With MS-B86bl, we obtain for HfRuGe (P-6m2) (on the lattice of NbRuGe) a density of states N(E) averaged over approximately EF ± 0.2 eV of 0.705 states/eV per atom and an avg. Fermi velocity vF of 4.488 10⁵ m/s.

Calculations on C16H22O8 (P-1, No. 2) (under an applied pressure of 3 GPa) with evGW@r2SCAN yield a calculated band gap of 5.9 eV.

With PBEsol, we obtain for CdMg3S3Se (Amm2) a directionally averaged hole effective mass (harmonic mean) of 0.471 m_e.

With r²SCAN, we obtain for Ta2CrWN2 (P21/m) a density of 14.69 g cm⁻³, an average distance from each atom to its closest neighbor of 2.148 angstrom, a lattice constant a of 6.083 angstrom, a lattice parameter b of 3.047 angstrom, a c-axis length of 7.630 angstrom and a conventional unit cell angle β of 90.32 deg.

Calculations on HgBrI (Cmc21) with LDA yield a calculated band gap of 1.5 eV. Experimentally, HgBrI (alloy, Cmc21) has a band gap of 2.7 eV (approximate absorption edge from UV-vis diffuse reflectance).

With HSE06, we obtain for LaAlO3 (P21/m) a bulk modulus B0 of 126 GPa. Experiment gives LaAlO3 (rhombohedral perovskite, R-3c) a bulk modulus of 177 GPa (XRD).

Calculations on ordered Mg0.4Hg0.6Te (I-4m2, No. 119) (biaxially strained by +0.8% in the (001) plane) with HSE06 yield a lattice strain Δd/d0 of the (001) planes of -1.077 %.

Calculations on TaNbO5 (Pm, No. 6) (under an applied pressure of 10 GPa) with r2SCAN+rVV10 yield a calculated minimum direct energy gap of 3.492 eV.

With PBEsol, we obtain for TaV2Si6 (C222) (+3% biaxial strain in the (001) plane) a calculated band gap of 0.0 eV.

Calculations on ZrNb4N5 (C2/m, No. 12) with r²SCAN yield a density of 8.004 g cm⁻³, an average distance from each atom to its closest neighbor of 2.187 angstrom, a lattice constant a of 10.60 angstrom, a lattice parameter b of 3.123 angstrom, a c-axis length of 7.600 angstrom and a conventional unit cell angle β of 118.4 deg.

With HSE06, we obtain for ZrNb2VN4 (P2/m, No. 10) (magnetic moments reversed on every other (100) plane) a highest spin magnetic moment among all atomic sites of 2.213 μ_B.

Calculations on BaNb5O8 (P4/m, No. 83) (biaxially strained by +1.5% in the (001) plane, cell otherwise fixed) with r2SCAN+SOC yield a density of states N(E) averaged over approximately EF ± 0.4 eV of 0.170 states/eV per atom.

Calculations on Cd3Hg2ZnTe6 (P3m1, No. 156) (biaxially strained by +2.4% in the (0001) plane) with Hartree-Fock yield a calculated band gap of 6.3 eV.

With SG4, we obtain for KHgNO3Cl2 (P63/mmc) (remark: doubtful: it relaxed to a cell whose proportions differ from the given one's by over 8%) a calculated band gap of 3.0 eV.

With vdW-DF-C09, we obtain for Zr3IrCoNiAl3 (P-62m) (remark: doubtful: it includes the strain energy of another functional's geometry) a heat of formation of -0.7 eV/atom.

With r²SCAN, we obtain for Ta4Al2CN (P-31m) a volume of 14 Å^3/atom.

With PBEsol, we obtain for Sr2Pt3ZnSb4 (P-4m2, No. 115) a calculated band gap of 0.0 eV.

With OFR2, we obtain for HfCu4Zn (F-43m, No. 216) a volume of 13 Å^3/atom.

Calculations on rhombohedral LaCuO3 (biaxially strained by +1% in the (0001) plane) with r²SCAN yield a calculated band gap of 0.0 eV.

With PBEsol, we obtain for scheelite-type LiLuF4 (starting from the C2/c structure) a density of 6.219 g cm⁻³, an average distance from each atom to its closest neighbor of 1.941 angstrom, a lattice constant a of 5.123 angstrom, a c-axis length of 10.50 angstrom and a shortest interatomic distance involving Lu of 2.205 angstrom. In the lab, it shows a density of 6.15 g/cm³ and a = 5.126, c = 10.53 Å (scheelite, single crystal).

Calculations on NaHgS (C2/m, No. 12) with HSE06 yield a heat of formation of -0.7 eV/atom.

Calculations on Mg2ScAl (I4/mmm, No. 139) (keeping the Mg2ScZn lattice) with r²SCAN yield an average distance from each atom to its closest neighbor of 2.943 angstrom and a ⟨d⟩ from the Al site to its 8 NNs of 2.893 angstrom.

With rVV10, we obtain for C4H16Cl6N2Pt (Immm, No. 71) a volume of 13 Å^3/atom.

Calculations on Pb2ZnSnTe4 (P2/m, No. 10) with HSE06 yield a density of states N(E) averaged over approximately EF ± 0.2 eV of 0.064 states/eV per atom.